| compound | space group | method | remark | result | expt. |
|---|---|---|---|---|---|
| Rb3FrBr4 | Cmmm, #65 | HSE | without LO-TO splitting | highest Γ-point phonon frequency 90 cm-1 | - |
| LiYTe2 | P-3m1 | r²SCAN | - | average electron effective mass 0.50 m_e | - |
| ordered Zr4Al0.5Ga0.5 | P4/m, #83 | GGA-PBEsol | - | volume 20.7 Å^3/atom | - |
| CuGeP2 | I-42d, #122 | MN15-L | - | density of states within about 0.2 eV of the Fermi energy 0.501 states/eV per atom | - |
| Ga3P2As | P63mc | r²SCAN | - | lowest ω_opt(Γ) (< 0 if imaginary) 44.59 cm-1; κl,avg (300 K) 44.06 W/(m·K); phonon thermal conductivity κph in the plane normal to c at 300 K 49.60 W/(m·K); c-axis phonon thermal conductivity κph at T = 300 K 32.98 W/(m·K); κl,avg (300 K, no isotope scattering) 45.71 W/(m·K) | - |
| gamma-TaNO | - | r²SCAN | - | volume 13.4 Å^3/atom | volume 13.51 Å³/atom (diffraction) |
| PtNb | P4/mmm, #123 | r²SCAN | - | E_form -0.70 eV/atom | - |
| wurtzite ZnSe | P63mc | r²SCAN | - | volume 22.8 Å^3/atom | volume 22.39 Å³/atom (diffraction) |
| CdCu2GeSe2Te2 | Fmm2, #42 | PET-MAD-S 1.6 (machine-learned potential) | without LO-TO splitting | highest Γ-point phonon frequency 234 cm-1 | - |
| Al3CuLa3Ge2 | P-62m, #189 | GGA-PBEsol | - | E_form -0.63 eV/atom | - |
| Ir2WNb | Pmmm, #47 | GGA-PBEsol | - | density of states within about 0.2 eV of the Fermi energy 0.685 states/eV per atom; average vF 5.905 10⁵ m/s; modulus of rigidity (Hill average) 158.9 GPa; VRH Young's modulus 409.1 GPa; isotropically averaged Drude plasma energy 7.702 eV; bulk resistivity × MFP, directional mean 6.251 10⁻¹⁶ Ω m² | - |
| alpha-zirconium | P63/mmc, #194 | HSE | - | calculated bandgap 0.00 eV | band gap 0 eV (a metal, no gap) |
| Zn2SrN2 | P-3m1, #164 | r²SCAN | - | ρ 6.101 g/cm3; mean nearest-neighbour (NN) spacing 2.230 Å; a 3.528 Å; c 6.223 Å; average Zn-site bond length (4 nearest neighbors) 2.137 Å | - |
| CrB-type YSi | Cmcm | r²SCAN | - | a 4.285 Å; b-axis lattice constant 10.57 Å; c 3.836 Å; ρ 4.472 g/cm3; mean nearest-neighbour (NN) spacing 2.726 Å | a = 4.26, b = 10.53, c = 3.83 Å (orthorhombic Cmcm, 300 K, powder XRD, on the paper's own axes), density 4.53 g/cm³ (X-ray) |
| AgPdCa2P2 | P-6m2, #187 | rVV10 | - | density of states within about 0.2 eV of the Fermi energy 0.329 states/eV per atom | - |
| Mn2MgO8 | P-3m1, #164 | mTASK | - | calculated direct band gap 2.330 eV | - |